First-principles data

- TaNb2N3 (Cm), (010) surface, 7.3 Å film: PBE calculated bandgap energy 0.0 eV
- Sb4Te3Se3 (Cm), (010) surface, 4.1 Å film: LDA calculated bandgap energy 1.2 eV; vs measured: bulk Sb2Se1.5Te1.5 (alloy): optical gap = 0.09 eV (optical properties)
- Mg2Cd2SeS3 (Cm): PBEsol calculated bandgap energy 1.8 eV
- trigonal Cd2HgS2Se (No. 156), (11-20) surface plane, 4.3 Å thick: HSE06@PBE calculated bandgap energy 2.5 eV
- chalcopyrite LiInSe2 (I-42d): PBE calculated bandgap energy 1.7 eV; vs measured: LiInSe2 (Pna21): band gap = 2.83 eV (300 K, UV-vis-NIR transmission)
- hexagonal ZrSiC2 (No. 186): HSE06 calculated bandgap energy 1.6 eV
- smithsonite (ZnCO3) (No. 167): PBE+D3(BJ) calculated bandgap energy 3.7 eV
- trigonal Ta2W2CN3 (No. 156): PBEsol calculated bandgap energy 0.0 eV
- trigonal Zn3SeTe2 (No. 156), (11-20) surface plane, 4.2 Å thick: HSE06@PBE calculated bandgap energy 3.3 eV
- orthorhombic ordered Sr2Mg0.5Zn0.5N2 (No. 65): PBEsol (remark: doubtful: the gap is so narrow that the bands may be crossed or inverted) calculated bandgap energy 0.1 eV
- monoclinic Rh3Te4 (No. 12): PBEsol calculated bandgap energy 0.0 eV; vs measured: band gap = 0 eV (Cr3S4 type, metallic, no gap)
- monoclinic Al5GaSb6 (No. 8): HSE06@PBE calculated bandgap energy 1.6 eV
- orthorhombic ordered Hf0.5Ti0.5GeO4 (No. 71): HSE06 calculated bandgap energy 3.2 eV
- monoclinic Ga3Te2Se (No. 12): MS2 calculated bandgap energy 1.0 eV; vs measured: Ga3Te2Se (alloy, C2/m): band gap = 1.78 eV (nanostructure, room-temperature photoluminescence)
- tetragonal K5SrCaP3 (No. 119): PBEsol+D3(BJ) calculated bandgap energy 0.4 eV
- pyrite-type CuSe2, (001) surface plane, 12.1 Å thick: PBEsol calculated bandgap energy 0.0 eV; vs measured: bulk CuSe2 (Pa-3): band gap = 0 eV (a metal, no gap)